Cs3KW2O8 (P-3m1) was studied in r²SCAN+U, where its volume equals 22.0 Å³ per atom.
triclinic F9 Mg1 Sn2 (P1̄, no. 2) was studied in DFT (r2SCAN), where its volume equals 14.6 Å³ per atom.
Within DFT (r2SCAN), hexagonal Ge1 Mo2 Ni3 (P6₃/mmc, no. 194) is found to have a volume of 12.4 Å³ per atom.
hexagonal Mo1 N2 Ti1 (P6₃/mmc, no. 194) was studied in DFT (r2SCAN), where its volume equals 9.8 Å³ per atom.
Within r²SCANh, Sc2Se3 (Fddd) is found to have a volume of 24.2 Å³ per atom.
Within hybrid DFT (HSE06), tetragonal Al1 P1 S4 (I4̄, no. 82) is found to have a volume of 23.1 Å³ per atom. Experimentally, Al1 P1 S4 (P222) has a volume of 23.99 Å³/atom (diffraction).
monoclinic O11 V2 W2 (C2/m, no. 12) was studied in r²SCAN+rVV10, where its volume equals 13.0 Å³ per atom.
rhombohedral Bi26 La1 Mn1 S3 Se18 (R3, no. 146) was studied in r²SCAN+rVV10, where its volume equals 30.4 Å³ per atom.
trigonal Hf15 N16 (P3̄m1, no. 164) was studied in r²SCAN+rVV10, where its volume equals 11.8 Å³ per atom.
Within HSE06+D3, trigonal Cl1 Nb1 S1 (P3̄m1, no. 164) is found to have a volume of 18.2 Å³ per atom.
rhombohedral Ba2 Cu2 Te1 (R3̄m, no. 166) was studied in DFT (r2SCAN), where its volume equals 32.0 Å³ per atom.
tetragonal Ge5 Mo1 Nb4 Sb5 (P4/nmm, no. 129) was studied in DFT (r2SCAN), where its volume equals 19.0 Å³ per atom.
monoclinic Cr15 K1 S24 (P2/m, no. 10) was studied in DFT (r2SCAN), where its volume equals 20.5 Å³ per atom.
monoclinic Pd5 Te1 (C2/m, no. 12) was studied in DFT (r2SCAN), where its volume equals 16.2 Å³ per atom.
rhombohedral C1 Sc1 Y1 (R3, no. 146) was studied in DFT (r2SCAN), where its volume equals 20.6 Å³ per atom.
monoclinic K1 Nb1 S4 Sc2 (P2/c, no. 13) was studied in DFT (r2SCAN), where its volume equals 20.3 Å³ per atom.
tetragonal I9 In4 Rb5 (P4/mmm, no. 123) was studied in r²SCAN+rVV10, where its volume equals 39.0 Å³ per atom.
tetragonal I2 In1 Li1 (I4̄2d, no. 122) was studied in HSE06+D3, where its volume equals 35.5 Å³ per atom.
rhombohedral Cu1 Gd1 O3 (R3̄c, no. 167) was studied in DFT (r2SCAN), where its volume equals 10.8 Å³ per atom.
inverse perovskite La₃InN was studied in DFT (PBEsol), where its volume equals 26.0 Å³ per atom. In experiments on it, the volume is 26.96 Å³/atom (diffraction).
Within DFT (r2SCAN), tetragonal Hg4 Ti5 (P4/nmm, no. 129) is found to have a volume of 18.7 Å³ per atom.
Within r²SCAN+rVV10, rhombohedral C16 Cs5 (R3̄m, no. 166) is found to have a volume of 26.5 Å³ per atom.
LaRhZnSi2 (I-4m2) was studied in DFT (r2SCAN), where its volume equals 17.8 Å³ per atom.
Within r²SCAN+rVV10, Sr3Bi8ZnO24 (P-31m) is found to have a volume of 14.9 Å³ per atom.
orthorhombic Ir2 K6 O9 (Cmcm, no. 63) was studied in DFT (r2SCAN), where its volume equals 17.7 Å³ per atom.
Within hybrid DFT (HSE06), tetragonal N2 Sn1 Zn1 (P4̄m2, no. 115) is found to have a volume of 13.4 Å³ per atom.
monoclinic Ir1 Mo1 Pd1 (P2/m, no. 10) was studied in DFT (r2SCAN), where its volume equals 14.8 Å³ per atom.
Within DFT (r2SCAN), Hg3WO5 (P3) is found to have a volume of 17.0 Å³ per atom.
tetragonal Au38 Rb1 Y18 (P4/mmm, no. 123) was studied in DFT (r2SCAN), where its volume equals 21.6 Å³ per atom.
C3Bi2Se2 (C2/m) (no spin) was studied in DFT (r2SCAN), where its volume equals 22.6 Å³ per atom.
rhombohedral C2 Hf2 Sn2 Ti1 (R3̄m, no. 166) was studied in DFT (r2SCAN), where its volume equals 16.3 Å³ per atom.
Within hybrid DFT (HSE06), monoclinic Li11 Nb3 O17 W1 (Cm, no. 8) is found to have a volume of 9.6 Å³ per atom.